Calculated properties

r2SCAN run on Si2TiV (No. 65) finished: V/N = 14 Å3/atom
EAM (force field) run on CoNiCu (P3m1), -0.75% biaxial strain in the (10-10) plane finished: V/N = 11 Å3/atom
vdW-DF2 run on CuNiPt (No. 156) finished: density of electronic states g(E) within roughly 0.2 eV on either side of the Fermi level = 1.312 states/eV per atom, Fermi-surface average of v_F = 2.833 10⁵ m/s, degree of spin polarisation around E_F = -65.40 %, largest local magnetic moment (spin contribution) = 0.565 μ_B
MACE-MPA-0 (machine-learned potential) run on GeIn2MgO6 (No. 187) finished: Hill shear modulus = 47.79 GPa, Hill Young's modulus E_H = 128.6 GPa, stiffness matrix element C11 = 211.2 GPa, stiffness matrix element C12 = 145.5 GPa, stiffness matrix element C13 = 100.4 GPa, stiffness matrix element C33 = 164.9 GPa
PBEsol run on Sr2NiWO6 (P4/mcc) (remark: not the ground state) finished: crystallographic density D_x = 7.122 g/cm^3, average nearest-neighbor distance = 2.065 angstrom, unit-cell edge length a = 5.468 angstrom, lattice parameter c = 8.013 angstrom [expt.: Sr2NiWO6 (tetragonal double perovskite, I4/m): density 6.97 g/cm³ (powder, nanostructure, 292 K, X-ray density, nanocrystalline, 49 nm crystallites, XRD Rietveld refinement)]
LDA run on Ni2PtRuSi4 (No. 6) finished: density of electronic states g(E) within roughly 0.2 eV on either side of the Fermi level = 0.276 states/eV per atom
PBE run on Co5Hf18SiSn3 (No. 6) finished: E_f = -0.4 eV/atom
SevenNet-0 (machine-learned potential) run on rhombohedral NaNbO3 (No. 161), uniaxial [0001] strain of -1.5% finished: V/N = 12 Å3/atom [expt.: unstrained NaNbO3 (R3c): volume 11.93 Å³/atom (84 K, diffraction)]
r2SCAN run on La3FeAl2O9 (P4/mmm), at 8 GPa (remark: doubtful: the k-mesh, or the interpolation on it, may be too coarse) finished: largest local magnetic moment (spin contribution) = 3.587 μ_B
PET-MAD-S 1.6 (machine-learned potential) run on ScBAs2 (Cm), +1.5% biaxial strain in the (001) plane finished: V/N = 18 Å3/atom
r2SCAN run on AsNb3P2 (No. 8), ordered, space group Cm, 42% unlike pairs finished: V/N = 16 Å3/atom
PW91 run on Ga2SSe, two-dimensional crystal finished: electron band mass = 0.19 mₑ
PBE run on B1 LaP, biaxial ε_∥ = -3%, (001) plane finished: V/N = 26 Å3/atom [expt.: unstrained LaP (Fm-3m): volume 27.34 Å³/atom (diffraction)]
GW (G0W0 from PBE) run on O5SnW (No. 6), under 16 GPa finished: calculated electronic band gap = 1.6 eV
PBE run on quartz (O2Si) (No. 152), biaxial ε_∥ = -2%, (0001) plane finished: unit-cell edge length a = 4.929 angstrom, lattice parameter c = 5.539 angstrom, crystallographic density D_x = 2.568 g/cm^3, average nearest-neighbor distance = 1.624 angstrom, minimum first-shell coordination distance d_min of O = 1.624 angstrom, maximum first-shell bond length around oxygen = 1.629 angstrom [expt.: unstrained O2Si (quartz, P3121): density 2.6 g/cm³ (citrine variety); unstrained O2Si (α-quartz, P3121): a = 4.913, c = 5.405 Å]
r2SCAN+SOC run on CdGeI6, two-dimensional crystal finished: conduction band minimum below the vacuum level = 5.6 eV
PBEsol run on InN5Sc2Y2 (No. 12) finished: V/N = 13 Å3/atom
PBE run on BaC2 (R-3m) finished: E_f = 0.1 eV/atom [expt.: BaC2 (I4/mmm): formation enthalpy -18 kcal/mol (298 K)]
r2SCAN run on ZnGeVO4 (Pnma) finished: largest local magnetic moment (spin contribution) = 2.650 μ_B
GW (G0W0 from PBE) run on Al2AsSb (P3m1) finished: calculated minimum direct band gap = 0.841 eV
r2SCAN run on Be4SSe3 (No. 215) finished: V/N = 17 Å3/atom
PBE run on L10 NiFe (P4/mmm) finished: density of electronic states g(E) within roughly 0.2 eV on either side of the Fermi level = 0.628 states/eV per atom, degree of spin polarisation around E_F = -43.98 %, largest local magnetic moment (spin contribution) = 2.659 μ_B, energy relative to the C2/m phase = -61.44 meV/atom [expt.: Fe0.5Ni0.5 (alloy, Fm-3m): ordered moment 2.6 μB (for Fe, neutron diffraction and magnetometry)]
PBEsol run on GeO4Si (No. 20) finished: direction-averaged hole mass m_h (harmonic mean) = 2.646 mₑ
SevenNet-0 (machine-learned potential) run on MoV3 (No. 225) (remark: without LO-TO splitting) finished: highest phonon wavenumber at q = 0 (without LO–TO splitting) = 164 cm-1